Simulation summary

| crystal | space group | functional | remark | result | experiment |
|---|---|---|---|---|---|
| La5Zn2N2 | Ima2 | r2SCAN+rVV10 | - | plasma frequency 1.85 eV; rms Fermi velocity 2.31 ×10⁵ m/s; resistivity times mean free path 36.4 ×10⁻¹⁶ Ω m²; lowest plasma frequency 1.15 eV; highest plasma frequency 2.28 eV; resistivity times mean free path along best axis 26.3 ×10⁻¹⁶ Ω m² | - |
| VSbSe4 | C2/m | r2SCAN+rVV10 | - | gap slope with pressure -176 meV/GPa; calculated gap slope with log volume 4.90 eV; calculated least direct gap slope with log volume 4.47 eV; log moment slope with log volume 0.24; hydrostatic bulk modulus 27.8 GPa | - |
| Ta2FeRu5B2 | P4/mbm | DFT-r2SCAN | metallic, and in good metals electrons carry most of the heat | bulk over shear modulus 1.85; longitudinal sound speed 6.34 km/s; transverse sound speed 3.56 km/s; mean sound speed 3.96 km/s; Debye temperature 505 K; minimum lattice thermal conductivity 1.4 W/(m K) | - |
| TaRu2Be | Fm-3m | DFT-r2SCAN | - | permittivity at 633 nm (ε1) 16; permittivity at 633 nm (ε2) 18 | - |
| YCo2GeC | Cmcm | DFT-r2SCAN | - | volume 13.5 Å³ per atom | - |
| TiNbVMo | F-43m | DFT-r2SCAN | - | plasma frequency 4.37 eV; rms Fermi velocity 3.69 ×10⁵ m/s; resistivity times mean free path 10.5 ×10⁻¹⁶ Ω m² | - |
| Sr4Mg3Al5 | P6_3/mmc | DFT-r2SCAN | metallic, and in good metals electrons carry most of the heat | bulk over shear modulus 1.27; longitudinal sound speed 5.18 km/s; transverse sound speed 3.21 km/s; mean sound speed 3.54 km/s; Debye temperature 354 K; minimum lattice thermal conductivity 0.73 W/(m K) | - |
| CrRu3Ga2 | P4/mmm | DFT-r2SCAN | - | formation energy -0.23 eV per atom | - |
| TaMo2 | I4/mmm | DFT-r2SCAN | - | states at the Fermi level 0.37 per eV per atom | - |
| Ba2AgAu3Bi4 | P-4m2 | r2SCAN+rVV10 | - | electrons per atom (filled shells, Bi 6s) 1.9; band centre from the Fermi level (filled shells, Bi 6s) -11.13 eV; electrons per atom (filled shells, Bi 6p) 3.9; band centre from the Fermi level (filled shells, Bi 6p) -2.95 eV | - |
| ZrRhSi3 | Cmmm | DFT-r2SCAN | - | absorption of a small sphere in water (400 to 700 nm) 13 μm²/μm³; absorption of a small sphere in water (700 to 1350 nm) 5.5 μm²/μm³ | - |
| K4Eu2UGe4O16 | P-1 | DFT-r2SCAN | - | elastic constant (C44) 32.0 GPa; elastic constant (C55) 27.8 GPa; elastic constant (C66) 37.3 GPa; elastic constant (C14) -2.9 GPa; elastic constant (C15) 5.0 GPa; elastic constant (C16) 0.2 GPa | - |
| ZnNiPt2O6 | Cmmm | r2SCAN+U | - | electrons per atom (filled shells, Zn 3d) 9.9; band centre from the valence band top (filled shells, Zn 3d) -5.31 eV; electrons per atom (filled shells, Ni 3d) 8.4; band centre from the valence band top (filled shells, Ni 3d) -2.17 eV; electrons per atom (filled shells, Pt 5d) 7.6; band centre from the valence band top (filled shells, Pt 5d) -4.21 eV | - |
| SrCuZn3 | Cmcm | DFT-r2SCAN | - | interband ε2 (3 eV) 4.5; interband ε2 (5 eV) 3.6 | - |
| Mg2RhSi2 | P4/mbm | DFT-r2SCAN | - | mean interband ε2 from 800 to 2500 nm 8.4 | - |
| Ni3CoSe4 | P-43m | DFT-r2SCAN | - | volume 18.6 Å³ per atom | - |
| Na3LiPu2O6 | C2/m | r2SCAN shifted to the HSE06 gap | - | refractive index at long wavelengths 1.94; electronic permittivity 3.77; refractive index at 589 nm 2.02; birefringence at long wavelengths 0.256; birefringence at 589 nm 0.348; Abbe number 12 | - |
| TlBa2TaO6 | I4/m | r2SCAN + spin-orbit coupling | - | valence spin splitting 0.00 meV; valence spin splitting coefficient α 0.00 eV Å; conduction spin splitting 0.00 meV; conduction spin splitting coefficient α 0.00 eV Å | - |
| Ag2BiInS4 | Pmn2_1 | r2SCAN+rVV10 | - | mean Bader basin volume (Ag) 22.2 Å³; mean Bader basin volume (Bi) 25.9 Å³; mean Bader basin volume (In) 18.6 Å³; mean Bader basin volume (S) 27.6 Å³ | - |
| Mg2IrCu | P4/mmm | DFT-r2SCAN | - | interband ε2 (0.5 eV) 39; interband ε2 (0.75 eV) 24; interband ε2 (1 eV) 19; interband ε2 (1.25 eV) 20; interband ε2 (1.5 eV) 19; interband ε2 (2 eV) 13 | - |
| TlPu3O9 | P-1 | r2SCAN+U | - | volume 17.1 Å³ per atom | - |
| Sc2Se2S | C2/m | DFT-HSE06 | - | calculated band gap 1.71 eV | - |
| C13H10AgF3N4O3S | P-1 | r2SCAN+rVV10 | - | electrons per atom (filled shells, F 2p) 5.1; band centre from the valence band top (filled shells, F 2p) -6.81 eV | - |
| Ag2V3PoS6 | P-62m | DFT-r2SCAN | - | distance to the next valence band of its spin 0.07 eV | - |
| La3GdN4 | P1 | DFT-r2SCAN | - | volume 17.9 Å³ per atom | - |
| C17H10ClF4N3 | P-1 | r2SCAN+rVV10 | - | volume 10.3 Å³ per atom | - |
| Ba4Sr3 | I4/mmm | DFT-r2SCAN | - | nearest neighbours (Ba–Sr) 4.32 Å | - |
| Rb2WOCl5 | I4mm | r2SCAN+U+rVV10 | - | mean Bader charge (Rb) 0.88 e; mean Bader charge (W) 2.46 e; mean Bader charge (O) -0.92 e; mean Bader charge (Cl) -0.66 e | - |
| YbCu2 | P6_3/mmc | DFT-r2SCAN | - | volume 16.2 Å³ per atom | YbCu2 (Imma): volume 18.22 Å³/atom (diffraction) |
| Y2In3Sn3 | Pmmm | DFT-r2SCAN | - | resistivity times mean free path along worst axis 12.5 ×10⁻¹⁶ Ω m² | - |
| FeRh4AgGa2 | P4/mmm | DFT-r2SCAN | - | magnetisation 0.50 T; spin polarisation at Fermi level -31 % | - |
| ZnAsF5 | C2/c | DFT-r2SCAN | - | field gradient Vzz (Zn) 9.79 ×10²¹ V/m²; field gradient's asymmetry (Zn) 0.71; quadrupole coupling size (Zn) 28.9 MHz; highest NQR line (Zn) 8.02 MHz; field gradient Vzz (As) -22.9 ×10²¹ V/m²; field gradient's asymmetry (As) 0.18 | - |